Simulation summary

Q: What does hybrid DFT (HSE06) give for rock-salt nickel monoxide (remark: not the ground state)?
A: The largest spin moment on one atom is 1.736 μB.
In experiments on NiO (Fm-3m), the ordered moment is 2 μB (for Ni, bulk).

Task: estimate the hybrid DFT (HSE06) result for CrVO4-type iron(III) phosphate.
Answer: largest spin moment on one atom 4.285 μB
In the lab, FePO4 (Pnma) shows an ordered moment of 4.15 μB (for Fe, at 2 K, by neutron diffraction, on a powder).

Task: estimate the DFT (PBEsol) result for the nickel manganese vanadium oxide NiMnV₂O₇ (C2).
Answer: largest spin moment on one atom 3.615 μB

Task: estimate the PBE+U result for Mn₂BaSb₂O₈ (R3̄).
Answer: largest spin moment on one atom 4.590 μB